Calculated properties

DFT-r2SCAN run on rhombohedral Ni₃TeO₆ in R3, spin polarization neglected finished: density = 6.497 g/cm³, mean distance to the nearest neighbour = 1.983 Å
r2SCAN+D3(BJ)-ATM run on δ-GaSe, (0001) plane strained biaxially by -2.4% (remark: without LO-TO splitting) finished: top optical phonon = 319 cm-1; vs expt.: unstrained GaSe (P-6m2): highest zone-centre phonon 306 cm⁻¹ (Raman)